Formula & Symmetry & Theory & E$_f$ [eV per atom] & observed \\
\hline
CeIn$_3$ & Pm-3m & optB86b-vdW & -0.43 & formation enthalpy -47.88 kcal/mol (AuCu3 type, 298 K, DTA) \\
GdRh$_2$Si$_2$ & I4/mmm & rVV10 & -1.01 & - \\
chalcopyrite AgInS2 & I-42d & PBE & -0.44 & - \\
C14 Laves phase TiCr$_2$ & - & MS2 & 0.06 & - \\
molybdenum pentafluoride & C2/m & BEEF-vdW, with its ensemble's spread & -2.57 & formation enthalpy -1385 kJ/mol \\
indium(I) iodide & Cmcm & PBEsol & -0.43 & formation enthalpy -116 kJ/mol (orthorhombic) \\
cuprostibite (dicopper antimonide) & - & MACE-MPA-0 (a learned potential that was trained on PBE), at its own relaxed structure and not DFT's & 0.02 & formation enthalpy -12 kJ/mol (thermochemical compilation) \\
RbCu$_2$VS$_4$ & Ama2 & revPBE+D3 & -0.75 & - \\
B2 rhodium aluminide & - & r2SCAN+rVV10 & -1.15 & formation enthalpy -212.7 kJ/mol, or -1.102 eV/atom (powder, direct synthesis calorimetry) \\
K$_2$AgVS$_4$ & Fddd & B3LYP & -1.16 & - \\
thallium(I) oxide & R-3m & PBEsol & -0.56 & formation enthalpy -167 kJ/mol (298 K, Kubaschewski thermochemical tables) \\
CsTa3O6(SeO3)2 & #164 & r2SCAN & -2.33 & - \\
dicalcium ferrite & Pnma & PBE & -2.08 & formation enthalpy -511.3 kcal/mol (298 K) \\
marcasite-type ruthenium diantimonide & - & vdW-DF2 & -0.05 & formation enthalpy -50.39 kJ/mol (powder, high-temperature direct synthesis calorimetry) \\
bismuth zinc oxyborate & Pba2 & optB88-vdW & -1.98 & - \\
filled skutterudite CeP12Ru4 & - & PBE0 & -0.88 & - \\
potassium tetraborate & P-1 & r2SCAN+D4 & -2.58 & K2B4O7 (phase not stated): formation enthalpy -796.9 kcal/mol (polycrystal, 298 K, solution calorimetry) \\
CsCl-type HfCo & - & vdW-DF3-opt2 & -0.41 & formation enthalpy -95 kJ/mol (experimental value quoted from Guo and Kleppa) \\
V$_5$Ge$_3$ & I4/mcm & HSE06+D3 & -0.60 & formation enthalpy -331.8 kJ/mol (tetragonal, 298 K) \\
ottemannite tin sesquisulfide & - & r2SCAN+rVV10 & -0.52 & formation enthalpy -263.59 kJ/mol (298 K) \\
Na2WO4 & Fd-3m & r2SCAN, corrected for spin-orbit coupling & -2.33 & formation enthalpy -1546.8 kJ/mol (cubic, 298 K) \\
CsYCdSe$_3$ & Cmcm & vdW-DF2 & -1.42 & - \\
AgBiP$_2$Se$_6$ & R-3 & r2SCAN-L & -0.22 & - \\
rhombohedral titanium trifluoride & - & rev-vdW-DF2 & -3.44 & formation enthalpy -1435 kJ/mol (298 K) \\
skutterudite rhodium triantimonide & - & vdW-DF2 & -0.24 & formation enthalpy -135.2 kJ/mol (powder, high-temperature direct synthesis calorimetry) \\
Li$_2$In$_2$SiS$_6$ & Cc & vdW-DF3-opt2 & -0.92 & - \\
B2 YIr & - & PBE & -0.79 & formation enthalpy -132 kJ/mol (powder, direct synthesis calorimetry at 1473 K) \\
ErAu$_2$ & I4/mmm & revTPSS & -0.85 & - \\
Ba$_4$Ag$_3$Ge$_{20}$ & Pm-3n & vdW-DF-cx & -0.31 & - \\
potassium ferrite & Pbca & PET-OMATPES (a learned potential that was trained on r2SCAN), at its own relaxed structure and not DFT's & -1.72 & formation enthalpy -691 kJ/mol (298 K, thermochemical tables) \\
hexagonal phosphorus pentoxide & R3c & BEEF-vdW & -1.90 & formation enthalpy -2984 kJ/mol (hexagonal, single crystal, 298.15 K, relative to white phosphorus) \\
aluminum nitride & - & LAK & -1.55 & formation enthalpy -318 kJ/mol (298 K, Kubaschewski thermochemical tables) \\